Calculated properties

HSE06@PBE gives t-BaSnF4 (+3% uniaxial strain along [110]) a computed electronic band gap of 4.23 eV.
WC predicts that HfO2 (P42/nmc) has a computed electronic band gap of 4.58 eV. In experiments on HfO2 (phase not stated), the band gap is 5.9 eV.
PBEsol gives PtHg3Se3Te (P4/mmm) a computed electronic band gap of 0.00 eV.
r2SCAN predicts that MgTaNbO6 (P-421m) (+1.5% biaxial strain in the (100) plane) has a computed electronic band gap of 2.81 eV.
r2SCAN predicts that NaZn4As3 (P4/mmm) has a computed electronic band gap of 0.43 eV.
r2SCANh predicts that cubic perovskite SrTiO3 has a computed electronic band gap of 2.94 eV. Measurements on it find a band gap of 3.2 eV (powder, photoelectrochemical photocurrent spectrum).
r2SCAN gives NbAg2 (I4/mmm) (at 9 GPa) a computed electronic band gap of 0.00 eV.
GW (G₀W₀@PBE) predicts that tetragonal ZrOS (P4/nmm) has a computed electronic band gap of 1.70 eV.
r2SCAN predicts that ordered In0.5Al0.5N (Cm) (+2.4% uniaxial strain along [010]) has a computed electronic band gap of 1.58 eV. Experiment gives In0.5Al0.5N (alloy, wurtzite, P63mc) an optical gap of 2.56 eV (film, sputtered on sapphire, degenerate n-type 10^20-10^21 cm-3, Burstein-Moss shifted).
PBE gives MnCoP (Pnma) (-2.25% biaxial strain in the (001) plane) a computed electronic band gap of 0.00 eV.
PW91 gives HfSnSi2O8 (I-4m2) a computed electronic band gap of 2.94 eV.
r2SCAN predicts that Al2BN3 (P3m1) (at 8 GPa) has a computed electronic band gap of 5.07 eV.
PBE predicts that ScMnNi4In2 (R-3m) has a computed electronic band gap of 0.00 eV.
GW (G₀W₀@PBEsol) predicts that KInS2 (R-3m) has a computed electronic band gap of 3.01 eV.
LDA predicts that AgAu2Sn (Pmm2) (+3.6% uniaxial strain along [010]) has a computed electronic band gap of 0.00 eV.
GW (G₀W₀@PBE) predicts that CaF2 (Fm-3m) has a computed electronic band gap of 10.73 eV. Measurements on it find a band gap of 12.0 eV (approximate value).
PBE gives BaSrHfZrO6 (P2/m) (at 8 GPa) a computed electronic band gap of 3.44 eV.
LDA predicts that ordered Sn0.5Ge0.5O2 (Cmmm) has a computed electronic band gap of 1.25 eV.
r2SCAN gives Al4ZrC4 (P-3m1) (+4.5% shear strain between [11-20] and [0001]) a computed electronic band gap of 0.00 eV.
rev-vdW-DF2 gives Mn2BiBr (R3m) a computed electronic band gap of 0.00 eV.
HSE06@PBE gives Bi6Te5Se (P3m1) (-2% biaxial strain in the (0001) plane) (remark: doubtful: the k-points may have missed a band edge, or a crossing of bands) a computed electronic band gap of 0.26 eV.
HSE06 predicts that MgCuP (Pnma) (+3% shear strain between [100] and [001]) has a computed electronic band gap of 0.52 eV.
GLLB-SC predicts that LiBr (Fm-3m) (on the lattice of LiCl) has a computed electronic band gap of 8.90 eV. Measurements on unstrained LiBr (NaCl structure, Fm-3m) find a band gap of 7.6 eV.
HSE06 gives LiLaHfTiO6 (F-43m) (at 2.5 GPa) a computed electronic band gap of 3.90 eV.